First-principles data

Formula; Symmetry; System; Theory; Remark; Calculated E_g [eV]; measured
CsH; P6_3/mmc; (10-10) facet, 14.9 Å film; HSE06; -; 2.32; CsH (Fm-3m): band gap = 4.4 eV (at zero pressure)
Sc2BiSe; R3m; (11-20) facet, 7.8 Å film; HSE06; -; 0.25; -
SrRh2Sn2; I4/mmm; (100) facet, 6.6 Å film; HSE06; -; 0.00; -
BaPbHgO2Br2; Cm; (010) facet, 6.2 Å film; HSE06; -; 3.81; -
CsHg2GaSe4; -; (001) slab, about 9 Å thick (on the ordered crystal's own axes), with Zn for the outermost Hg; HISS; -; 3.05; -
Sc4AgIn2Ga; R-3m; (10-10) facet, 5.6 Å film; HSE06; -; 0.00; -
U3Fe2PtGa3; P-6; -; PBEsol; doubtful; 0.00; -
Ni5Ga6; Immm; (001) facet, 5.9 Å film; GAM; -; 0.00; -
CuP2BiSe6; R-3; sheet, 1 layer; HSEsol; -; 2.28; bulk CuP2BiSe6 (P-31c): band gap = 1.2 eV (powder, 295 K, diffuse reflectance)
Mg2Sc2Pt3; R-3m; (11-20) facet, 9.1 Å film; HISS; -; 0.00; -
Mg2Sc6N; Fm-3m; (111) facet, 15.7 Å film; PBEsol; -; 0.00; -
BaPdGa; P2_13; (001) facet, 10.2 Å film; HSE12; -; 0.00; -
Zr8Pd5Pt3Sn2Ge2Si4; Cm; -; HSE06; -; 0.92; -
MgZn2SSe2; Imm2; (100) facet, 9.9 Å film; HSE12; -; 3.52; -
Ir3RhP8; P1; -; HSE06; -; 1.15; -
Pt3Ni7; C2/m; (110) facet, 14.0 Å film; PBEsol; -; 0.00; -
Ca3Y; P4/nmm; (100) facet, 9.4 Å film; r2SCAN+SOC; -; 0.00; -
double perovskite LiLa2NbO6; -; -; HSE06; -; 5.16; -
ScHfAg; Pnma; -; HISS; -; 0.00; -
Ti5FeN6; C2/m; (010) facet, 4.5 Å film; HSE06; not the ground state; 0.00; -
MgAuIn; F-43m; (110) surface, 6.8 Å film; TASK; -; 0.00; -
InSbSSe2; P3m1; nanosheet, 1 layer; LDA; -; 0.79; -
HfPtCuIn; F-43m; (110) facet, 4.6 Å film; HSEsol+SOC; -; 0.00; -
Pb4SnSe4Te; Cm; -; HSE06; -; 0.63; Pb4SnSe4Te (alloy, Fm-3m): band gap = 0.14 eV (300 K, handbook value)
Sr2Ag2ZrS5; C2/m; -; HSE06; -; 1.24; -
BaScCuSe3; P21/m; -; HSE06; -; 1.34; -
Hf4O; -; (010) slab, about 14 Å thick, with Ti for the outermost Hf; HSE06; -; 0.00; -
WMnFeAl; F-43m; (110) facet, 4.1 Å film; HSE06; -; 0.00; -
Ca5ZnO6; C2/m; (010) surface, 5.0 Å film; HISS; -; 2.67; -
TaMo; C2/m; -; HISS+SOC; -; 0.00; -
ordered Sn2.5Si0.5N4; R-3m; -; AM05; -; 0.46; -
TaPd2Cu; I4/mmm; (100) facet, 7.7 Å film; r²SCAN; -; 0.00; -